{"formula": "Pt2PdNiSi4", "sg": "Pm", "xc": "PBE", "lattice parameter a [Å]": 5.491, "b lattice parameter [Å]": 3.544, "cell length c [Å]": 5.974, "density [g/cm3]": 9.536, "average nearest-neighbor distance ⟨d_NN⟩ [Å]": 2.393, "lattice angle β of the conventional cell [°]": 90.10}
{"formula": "tetragonal ordered Hf0.25Zr0.75O2", "sg": "P-4m2, #115", "case": "-1.5% biaxial strain in the (001) plane", "xc": "PBE", "lattice parameter a [Å]": 3.560, "cell length c [Å]": 10.61, "density [g/cm3]": 7.165, "average nearest-neighbor distance ⟨d_NN⟩ [Å]": 2.061, "d_min(Hf–first shell) [Å]": 2.053, "longest Hf–X distance (X = first-shell neighbor) [Å]": 2.053}
{"formula": "α-SnSe", "sg": "Pnma, #62", "xc": "rev-vdW-DF2", "lattice parameter a [Å]": 11.72, "b lattice parameter [Å]": 4.209, "density [g/cm3]": 6.000, "average nearest-neighbor distance ⟨d_NN⟩ [Å]": 2.777, "d_min(Sn–any atom) [Å]": 2.777, "expt.": "a = 11.515, b = 4.159, c = 4.451 Å (on the paper's own axes), density 6.18 g/cm³ (orthorhombic distorted rock salt, 300 K)"}
{"formula": "orthorhombic ZnGeN2", "sg": "Pna21", "case": "+3% uniaxial strain along [010]", "xc": "PBE", "lattice parameter a [Å]": 5.457, "b lattice parameter [Å]": 6.690, "cell length c [Å]": 5.222, "density [g/cm3]": 5.783, "average nearest-neighbor distance ⟨d_NN⟩ [Å]": 1.931, "d_min(Zn–first shell) [Å]": 2.069, "expt.": "ZnGeN2 (Pna21): a = 5.454, b = 6.441, c = 5.194 Å (diffraction, on the paper's own axes)"}
{"formula": "TiNiCu", "sg": "I4mm", "case": "+2% uniaxial strain along [110]", "xc": "LDA", "lattice parameter a [Å]": 3.091, "cell length c [Å]": 7.669, "density [g/cm3]": 7.710, "average nearest-neighbor distance ⟨d_NN⟩ [Å]": 2.486, "d_min(Cu–first shell) [Å]": 2.497, "longest Cu–X distance (X = first-shell neighbor) [Å]": 2.582}
{"formula": "monoclinic Ti2PdNiSi4", "sg": "Pm, #6", "case": "at 3 GPa", "xc": "PBEsol", "lattice parameter a [Å]": 4.709, "b lattice parameter [Å]": 3.692, "cell length c [Å]": 6.245, "density [g/cm3]": 5.713, "average nearest-neighbor distance ⟨d_NN⟩ [Å]": 2.392, "d_min(Si–first shell) [Å]": 2.347}
{"formula": "tetragonal NaAlH4", "xc": "PBE", "lattice parameter a [Å]": 4.998, "cell length c [Å]": 11.10, "density [g/cm3]": 1.294, "average nearest-neighbor distance ⟨d_NN⟩ [Å]": 1.768, "d_min(Al–first shell) [Å]": 1.641, "longest Al–X distance (X = first-shell neighbor) [Å]": 1.641, "expt.": "a = 4.98, c = 11.15 Å (tetragonal, powder, 8 K, neutron diffraction), density 1.28 g/cm³ (tetragonal)"}
{"formula": "orthorhombic GeS", "sg": "Pnma", "case": "+3% biaxial strain in the (100) plane", "xc": "rev-vdW-DF2", "lattice parameter a [Å]": 10.42, "b lattice parameter [Å]": 3.782, "cell length c [Å]": 4.436, "density [g/cm3]": 3.977, "average nearest-neighbor distance ⟨d_NN⟩ [Å]": 2.446, "d_min(S–first shell) [Å]": 2.446, "expt.": "GeS (Pnma): a = 10.47, b = 3.641, c = 4.297 Å (diffraction, on the paper's own axes); unstrained GeS (Pnma): density 4.24 g/cm³ (single crystal, 298 K)"}
{"formula": "DyMn2CP", "sg": "Cmcm", "xc": "PBE", "lattice parameter a [Å]": 3.641, "b lattice parameter [Å]": 10.42, "cell length c [Å]": 6.880}
{"formula": "tetragonal ordered In0.5Al0.5P", "sg": "P-4m2, #115", "case": "+0.8% uniaxial strain along [001]", "xc": "PBEsol", "lattice parameter a [Å]": 3.997, "cell length c [Å]": 5.710, "density [g/cm3]": 3.709, "average nearest-neighbor distance ⟨d_NN⟩ [Å]": 2.422, "d_min(Al–first shell) [Å]": 2.386, "longest Al–X distance (X = first-shell neighbor) [Å]": 2.386}
{"formula": "cubic Ba2TiSnO6", "sg": "Fm-3m, #225", "xc": "PBEsol", "lattice parameter a [Å]": 8.094, "density [g/cm3]": 6.729, "average nearest-neighbor distance ⟨d_NN⟩ [Å]": 2.160}
{"formula": "tetragonal Zr2HfS6", "sg": "I4/mmm, #139", "case": "at 6 GPa", "xc": "r2SCAN", "lattice parameter a [Å]": 4.340, "cell length c [Å]": 18.42, "density [g/cm3]": 5.298, "average nearest-neighbor distance ⟨d_NN⟩ [Å]": 2.653, "mean S-site bond distance (CN = 4) [Å]": 2.658}